Computed values

DFT (PBEsol) gives SnPbSb2O4ICl [Amm2] (1 + 1 superlattice) (remark: doubtful: it relaxed to a cell whose proportions differ from the given one's by over 8%) a volume of 19.9 Å³ per atom.
GFN1-xTB (tight binding) gives ordered GaAs0.5P0.5 [Pca2_1] (2 + 2 superlattice) a volume of 23.2 Å³ per atom.
DFT (PBEsol) predicts that Ge-III has a volume of 20.5 Å³ per atom. Measurements on it find a volume of 20.45 Å³/atom (diffraction).
PET-OMat-S+D3(BJ) (machine-learned potential) predicts that full-Heusler TiFe2Ge [Fm-3m] has a volume of 11.7 Å³ per atom.
PET-OMat-S (machine-learned potential) predicts that CoVSi [P6_3/mmc] has a volume of 11.8 Å³ per atom. Experimentally, CoVSi (Pnma) has a volume of 12.23 Å³/atom (293 K, diffraction).
SCAN gives ordered Na0.5Li0.5TaO3 [R3] (2 + 2 superlattice) a volume of 11.2 Å³ per atom.
DFT (PBEsol) predicts that YNi [P63/mmc] has a volume of 20.0 Å³ per atom. Experiment gives YNi (Pnma) a volume of 20.34 Å³/atom (diffraction).
DFT (r2SCAN) predicts that Ba2CaMgPb2 [P21/c] (2 + 2 superlattice) has a volume of 36.2 Å³ per atom.